First-principles data

With DFT-r2SCAN, we obtain for CsPbClI2 in Pmmm a calculated band gap of 2.8 eV.
With DFT (LDA), we obtain for Sn3Si5 in R3m (+1.6% biaxial strain in the (0001) plane) a volume of 25 Å³ per atom.
Calculations on orthorhombic silicon disulfide (under 8 GPa pressure) with DFT (LDA) yield a hole mass (harmonic mean over directions) of 0.803 m_e.
With PBE+U, we obtain for K2CoNiO3 in C2/c a largest spin moment on one atom of 2.630 μB.
With MACE-MPA-0 (machine-learned potential), we obtain for In3GaAs4 in R3m (+1.6% (0001) biaxial strain) an energy relative to the unstrained cell of 4.615 meV/atom and a mean in-plane stress, positive in tension of 1.602 GPa.
Calculations on HfZrO4 (HZO) in Pc (-3% (001) biaxial strain) with DFT-PBEsol (remark: doubtful) yield a hole mass (harmonic mean over directions) of 1.335 m_e.
Calculations on CaZrCSe in P3m1 with DFT-PBE (remark: without LO-TO splitting) yield a top optical phonon of 784 cm⁻¹.
With PET-OMat-S (machine-learned potential), we obtain for NiCu in Cmmm a volume of 11 Å³ per atom.
Calculations on PbSbAsO6 in P-31c (+2.4% (0001) biaxial strain, out-of-plane dimension fixed) with DFT (LDA) yield a hole mass (harmonic mean over directions) of 0.660 m_e, an energy relative to the unstrained cell of 17.18 meV/atom and a mean in-plane stress, positive in tension of 8.180 GPa.
Calculations on an ultrathin sheet of HfZrN2Br2 (uniaxial strain ε_yy = +3%, y in-plane and ⊥ shortest lattice vector) with DFT-PBEsol yield a hole mass (harmonic mean over directions) of 1.296 m_e, an energy relative to the unstrained cell of 6.832 meV/atom and a uniaxial stress, positive in tension of 3.967 N/m.
Calculations on δ-titanium mononitride (-1.5% axial strain in the [001] direction) with DFT (LDA) yield a density of states within about 0.2 eV of the Fermi level of 0.385 states/eV per atom, a mean Fermi velocity of 7.566 10⁵ m/s, an energy relative to the unstrained cell of 4.553 meV/atom and a uniaxial stress, positive in tension of -10.98 GPa.
Calculations on wurtzite indium(III) nitride in P6_3mc with PW91 yield a volume of 16 Å³ per atom. Experimentally, it has a volume of 15.39 Å³/atom (diffraction).
Calculations on CsLiCrO4 (cesium lithium chromate) in F-43m (-3% (111) biaxial strain) with DFT-PBE yield a lowest optical phonon at the zone centre (negative if imaginary) of -81.53 cm⁻¹.
With DFT-PBEsol, we obtain for beta-diniobium nitride a lattice constant a of 5.261 Å, a lattice constant c of 4.944 Å, a density of 8.398 g/cm³ and a mean distance to the nearest neighbour of 2.145 Å. In the lab, it shows a = 5.267, c = 4.987 Å. In the lab, Nb2N (hexagonal close-packed, P63/mmc) shows a density of 8.31 g/cm³.
Calculations on Ni8Ge3Si in Pmm2 (-1.5% axial strain in the [010] direction) with DFT-r2SCAN yield a volume of 11 Å³ per atom.
Calculations on EuGaO3 in C2/m with DFT-PBEsol yield a density of 6.521 g/cm³, a mean distance to the nearest neighbour of 1.975 Å, a lattice constant a of 12.90 Å, a lattice constant b of 3.667 Å, a lattice constant c of 5.814 Å and a β of the conventional cell of 93.07 °.
Calculations on hexagonal boron nitride (-0.8% axial strain in the [11-20] direction) with GW (G₀W₀@PBE) yield a calculated smallest direct gap of 5.138 eV. When BN (hexagonal (h-BN), P63/mmc) is measured, the smallest direct gap is 6.45 eV (film, doped, 300 K, photocurrent excitation spectroscopy).
Calculations on TiTaAlC in P-3m1 (+3% biaxial strain in the (0001) plane) with DFT-r2SCAN yield a calculated band gap of 0.0 eV.
Calculations on MnO (manganese monoxide) in R-3m (-3% (0001) biaxial strain) with DFT-PBE (remark: doubtful: differences from other cells or methods may come from unequal k-meshes, smearings or other settings) yield a largest spin moment on one atom of 4.030 μB. When unstrained MnO (NaCl type, rhombohedrally distorted, R-3m) is measured, the ordered moment is 4.7 μB (for Mn).
Calculations on ScAl3B2N6 in P3m1 with PET-OMAD-S (machine-learned potential) (remark: doubtful: it includes the strain energy of another functional's geometry) yield an energy of formation of -1.1 eV per atom.
Calculations on wurtzite aluminum nitride in P6_3mc (+1.6% (10-10) biaxial strain) with DFT-PBEsol (remark: without LO-TO splitting) yield a top optical phonon of 696 cm⁻¹. Experiment gives AlN (F-43m) a highest zone-centre phonon of 646 cm⁻¹ (film, infrared spectroscopic ellipsometry).
With DFT-PBEsol, we obtain for In5PAs4 in I-4 (-1% (001) biaxial strain) an energy relative to the unstrained cell of 1.313 meV/atom and a mean in-plane stress, positive in tension of -0.779 GPa.
With DFT-PBE, we obtain for Rb3CrF6 in I4/mmm (remark: doubtful: it includes the strain energy of another functional's geometry) an energy of formation of -2.7 eV per atom.
Calculations on Y2CoGa8 in P4/mmm (+2% axial strain in the [001] direction) with MACE-MPA-0 (machine-learned potential) yield an energy relative to the unstrained cell of 2.338 meV/atom and a uniaxial stress, positive in tension of 2.025 GPa.